First-principles data

BEEF-vdW gives a neutral B interstitial defect in In7Au2Ba3 (space group C2/m, No. 12) (36-atom cell) a density of states N(E) averaged over approximately EF ± 0.4 eV of 0.464 states/eV per atom. SCAN predicts that the neutral Al self-interstitial in Al2Mo3Nb3C4 (space group P3m1, No. 156) (48-atom cell) (remark: doubtful: the cells may differ in a second way, such as a distortion that only some of them made, so their differences needn't come from the stated change) has a density of states N(E) averaged over approximately EF ± 0.4 eV of 0.506 states/eV per atom. rMS-RPBEl gives a (110)-oriented HgCu2SiS2Se2 surface (space group Fmm2, No. 42) (13.9 Å film) a valence band maximum below the vacuum level of 5.34 eV. r2SCAN predicts that Zn4LaMg8 (space group C2/m, No. 12) has a unit-cell edge length a of 11.22 Å, a cell length b of 9.838 Å and a c of 5.455 Å. HISS gives AlAgSiSe4 (space group I-4, No. 82) a calculated largest energy gap near the Fermi level of 3.360 eV and a calculated energy separation between the highest filled and lowest empty states of 3.360 eV. PET-MAD-S 1.6 (machine-learned potential) gives Ga substituting for Sn (next to 6 Nb and 6 Sn) in TiNbCSn (space group P-6m2, No. 187) (1 in 8) a substitution energy E_sub of -0.56 eV. HSE06 gives C substituting for N in ZnTi2N MAX phase (1 in 8) a substitution energy E_sub of 1.63 eV. PET-MAD-S 1.6 (machine-learned potential) gives the (11-20) surface of Cd2Hg2STe3 (space group R3m) (6.7 Å film) a surface formation energy of 0.24 J m-2. In experiments on Pt3Ti (Pm-3m), the work function is 5.02 eV (single crystal, (111) face, ultraviolet photoelectron spectroscopy). HSE06 gives a (311)-oriented L12 Pt3Ti surface (5.9 Å film) an electron work function of 4.81 eV. r²SCAN+D3(BJ) predicts that Sb substituting for Te in TeSe2 (space group C2, No. 5) (1 in 8) has a unit-cell edge length a of 7.463 Å, a cell length b of 4.250 Å, a c of 5.367 Å, a ⟨d⟩ from the doped site to its 2 NNs of 2.685 Å and a lattice volume change on a per-atom basis of -2.289 %. SG4 predicts that a (110)-oriented Ti2GeO6 surface (space group C2/c, No. 15) (7.7 Å film) has a valence band maximum below the vacuum level of 7.85 eV. HSE06 gives Ta2AlScO8 (space group Cmmm, No. 65) a formation energy of -3.14 eV per atom. r2SCAN gives a (100)-oriented Al2GaCu8 surface (space group P-1, No. 2) (3.5 Å film) a density of states N(E) averaged over approximately EF ± 0.2 eV of 0.373 states/eV per atom. PBEsol predicts that a (001)-oriented FePTe surface (space group P2_1/c, No. 14) (8.2 Å film) has an electron work function of 4.71 eV. r2SCAN predicts that ordered Al0.375In0.625P (space group C2/m, No. 12) has a calculated band gap Eg of 0.00 eV. LDA predicts that the (10-11) surface of NiAl6 (space group R-3) (13.8 Å film) (remark: doubtful: it includes the strain energy of another functional's geometry) has a surface formation energy of 1.17 J m-2. PBEsol gives ZnIrY (space group Cmcm, No. 63) a density of states N(E) averaged over approximately EF ± 0.4 eV of 0.489 states/eV per atom. PBEsol gives Cu4Al2InGaO8 (space group C2/m) a polycrystalline longitudinal elastic wave velocity vl of 6.530 km/s, a S-wave velocity of the polycrystalline material of 3.287 km/s and a θD^el of 492.3 K. HSE06 gives NbRu3 (space group P63/mmc) (remark: doubtful: it includes the strain energy of another functional's geometry) a formation energy of -0.19 eV per atom. HSE06 predicts that a (110)-oriented CaSr2BN3 surface (space group P4/mmm, No. 123) (13.0 Å film) has an avg. NN distance rNN of 1.943 Å, a z_max − z_min of the slab's atomic positions of 10.65 Å and a shortest interatomic distance d_min of 1.343 Å. PBEsol predicts that As substituting for P in hexagonal bismuth phosphate (space group P3_121, No. 152) (1 in 6) has a substitution energy E_sub of 3.97 eV. BEEF-vdW predicts that a (100)-oriented Au3Ge2 surface (space group P-1, No. 2) (14.7 Å film) (remark: doubtful: it includes the strain energy of another functional's geometry) has a surface formation energy of 0.46 J m-2. SG4 predicts that a (010)-oriented ZnCd2S2Te surface (space group Imm2, No. 44) (4.2 Å film) has a valence band maximum below the vacuum level of 4.87 eV. r2SCAN gives a neutral Al interstitial in Ca4Al3Si (space group Pmm2) (32-atom cell, from the pure elements) a ΔEf of 0.60 eV. MACE-MPA-0 (machine-learned potential) predicts that Pb5SnSe8 (space group C2/m, No. 12) (remark: doubtful: it includes the strain energy of another functional's geometry) has a formation energy of -0.41 eV per atom. MS1 gives the (110) surface of LaYNiCu (space group F-43m) (9.8 Å film) a density of states N(E) averaged over approximately EF ± 0.2 eV of 0.819 states/eV per atom. LDA gives the (010) surface of Ga2NP (space group Cm) (5.3 Å film) a valence band maximum below the vacuum level of 5.59 eV. r2SCAN predicts that a (311)-oriented L12 Rh3Sc surface (5.8 Å film) has a calculated band gap Eg of 0.00 eV. r²SCAN+rVV10 gives the (11-20) surface of Sc2CS (space group P63/mmc) (6.8 Å film) a valence band maximum below the vacuum level of 4.23 eV. N12 predicts that BiIrO4 (space group P2_1/c, No. 14) (remark: doubtful: it includes the strain energy of another functional's geometry) has a formation energy of -0.92 eV per atom. HSE06 gives Cd substituting for In in InZr4N2 (space group Cmcm, No. 63) (1 in 4) a substitution energy E_sub of 0.46 eV. v2-sregTM predicts that vanadium substituting for Nb in NbTi2Zr3N6 (space group P3m1, No. 156) (1 in 4) has a density of states N(E) averaged over approximately EF ± 0.4 eV of 0.387 states/eV per atom, a spin polarization near the Fermi level of 1.74 %, a total spin moment ms of the cell of 1.155 μB and a largest atomic spin magnetic moment of 1.506 μB.